Computed values

SSc (P6_3/mmc, hexagonal) by PET-MAD-S 1.6 (machine-learned potential) => mean atomic volume 18.1 Å3/atom; vs experiment: SSc (Fm-3m): volume = 17.23 Å³/atom (diffraction)
CdSSeZn (Pmm2, orthorhombic), -1.2% (001) biaxial strain by MACE-MPA-0 (machine-learned potential) => mean atomic volume 24.6 Å3/atom
Al2As2In3P3 (R3m, rhombohedral) by PBEsol => mean atomic volume 24.4 Å3/atom
As2TaY2Zr (Immm, orthorhombic) by PET-OMat-S (machine-learned potential) => mean atomic volume 21.4 Å3/atom
CaF6Sn (Fm-3m, cubic) by PET-MAD-S 1.6 (machine-learned potential) => mean atomic volume 18.7 Å3/atom
Ag2GeHgSe2Te2 (Fmm2, orthorhombic), +1.5% strain applied along the [100] axis by SG4 => mean atomic volume 28.6 Å3/atom
C2La4SiSnY2 (I4/mmm, tetragonal) by r2SCAN => mean atomic volume 26.2 Å3/atom
Cu2CdGeTe4 (I-42m), at 0.5 GPa by MACE-MPA-0+D3(BJ) (machine-learned potential) => mean atomic volume 28.1 Å3/atom
ordered Cd0.2Zn0.8Se (R3m, rhombohedral) by r2SCAN+SOC => mean atomic volume 23.9 Å3/atom
L11 CuPt by BEEF-vdW => mean atomic volume 14.3 Å3/atom
Ga3AlPBiAs2 (Pm) by BEEF-vdW => mean atomic volume 25.4 Å3/atom
LuScIn4S8 (C2/m), -3% biaxial strain in the (010) plane by r2SCAN => mean atomic volume 23.4 Å3/atom
CuMoRh (Imm2, orthorhombic) by HSE06 => mean atomic volume 13.5 Å3/atom
AsCdInTe (R3m, rhombohedral) by PBEsol => mean atomic volume 31.1 Å3/atom
Ge5SSe3Te (R3m), -1% biaxial strain in the (0001) plane by HSE06 => mean atomic volume 23.5 Å3/atom
Mg5S2Te4Zn (P3m1, trigonal) by r2SCAN => mean atomic volume 29.0 Å3/atom